[r²SCAN] rhombohedral GeSi3 (space group R3m): theoretical electronic band gap = 0.7 eV
[DFT-LDA] akimotoite (MgSiO3) (space group R-3): theoretical electronic band gap = 6.4 eV; vs measured: MgSiO3 (enstatite, Pbca): band gap 8.8 eV (300 K, normal-incidence specular reflectance)
[HSE06@PBE] brucite H2MgO2 (space group P-3m1), sheet, 4 layers: theoretical electronic band gap = 5.0 eV
[DFT-LDA] rhombohedral AlInAsSb (space group R3m), (11-20) surface plane, film thickness 3.9 Å: theoretical electronic band gap = 1.0 eV
[r²SCAN+D3(BJ)-ATM] Cs3KBr2I2 (space group R-3m): theoretical electronic band gap = 4.5 eV
[WC] fcc Mg, (311) surface plane, film thickness 8.1 Å: theoretical electronic band gap = 0.0 eV; vs measured: bulk Mg (hex, P63/mmc): band gap 0 eV (a metal, no gap)
[HSE06@PBE] cubic Na2Te (space group Fm-3m): theoretical electronic band gap = 2.8 eV
[HSE] trigonal MgBaNa2N2O8 (space group P-3): theoretical electronic band gap = 6.4 eV
[DFT-LDA] orthorhombic Ga3AsSb2 (space group Imm2): theoretical electronic band gap = 0.0 eV
[GGA-PBEsol] fcc Cu, (001) surface plane, film thickness 5.4 Å: theoretical electronic band gap = 0.0 eV; vs measured: bulk Cu (Fm-3m): band gap 0 eV (a metal, no gap)
[r²SCAN] anti-CdCl2-type Cs2O: theoretical electronic band gap = 1.3 eV; vs measured: band gap 2.0 eV (approximate)
[HSE06@PBE] diamond cubic Si, (001) surface plane, hydrogen-terminated film, 21.8 Å thick: theoretical electronic band gap = 1.4 eV; vs measured: bulk Si (diamond, Fd-3m): band gap 1.11 eV (298 K)
[r²SCAN+rVV10] 4H-SnS2 (space group P63mc): theoretical electronic band gap = 1.3 eV; vs measured: band gap 2.22 eV (4-layer polytype, optical absorption)
[rev-vdW-DF2] L12 NiFe3: theoretical electronic band gap = 0.0 eV
[GGA-PBEsol] rutile TiO2 (space group P42/mnm), (100) surface, 9.2 Å film: theoretical electronic band gap = 2.5 eV; vs measured: bulk TiO2 (rutile, P42/mnm): band gap 3.03 eV
[revTPSS] Mg2CaCl6, sheet: theoretical electronic band gap = 5.8 eV
[GGA-PBE] tetragonal In3PSb2 (space group I-4m2), (100) surface plane, film thickness 6.8 Å: theoretical electronic band gap = 0.2 eV
[PBEsol+D3] trigonal Sn2Ge2S7Se (space group P3m1): theoretical electronic band gap = 0.0 eV
[HSE06@PBE] monoclinic Al2GaInP4 (space group Cm), (010) surface plane, film thickness 7.9 Å: theoretical electronic band gap = 2.1 eV
[HSE06@PBE] rhombohedral In2SeS (space group R3m), atomically thin sheet, thickness of 4 layers: theoretical electronic band gap = 1.4 eV
[PW91] hexagonal SnMgNa2 (space group P63/mmc): theoretical electronic band gap = 0.0 eV
[HSE06@PBE] orthorhombic Cd3SeS2 (space group Cmc21): theoretical electronic band gap = 1.8 eV
[GGA-PBEsol] cubic RuTe2, (001) surface plane, film thickness 12.8 Å: theoretical electronic band gap = 0.2 eV; vs measured: bulk RuTe2 (Pa-3): band gap 0.39 eV (single crystal, optical absorption)
[HSE06@PBE] orthorhombic Ga2AlAs3 (space group Cmc21), (010) surface plane, film thickness 10.4 Å: theoretical electronic band gap = 1.9 eV
[DFT-LDA] trigonal SnGe4Si (space group P3m1), (11-20) surface plane, hydrogen-terminated film, 6.2 Å thick: theoretical electronic band gap = 1.1 eV
[r²SCAN+rVV10] Fe4Co (space group I4/mmm): theoretical electronic band gap = 0.0 eV
[GGA-PBE] tetragonal Na2KCs (space group P4/mmm): theoretical electronic band gap = 0.0 eV
[HSE06+D3(BJ)] monoclinic ZnMg3O4 (space group C2/m): theoretical electronic band gap = 4.8 eV
[PBE+D4] rhombohedral AlLuO3 (space group R3c), (11-20) surface plane, film thickness 7.9 Å: theoretical electronic band gap = 3.6 eV
[PBE0@PBE] beta-cristobalite SiO2 (space group I-42d), (110) surface plane, film thickness 10.7 Å: theoretical electronic band gap = 6.3 eV; vs measured: bulk SiO2 (quartz, P3121): band gap 9.0 eV (approximate)
[GGA-PBEsol] tetragonal Au4NI (space group I-4m2): theoretical electronic band gap = 0.0 eV
[HSE06@PBE] monoclinic MoWTe4 (space group C2/m), atomically thin sheet, thickness of 3 layers: theoretical electronic band gap = 1.2 eV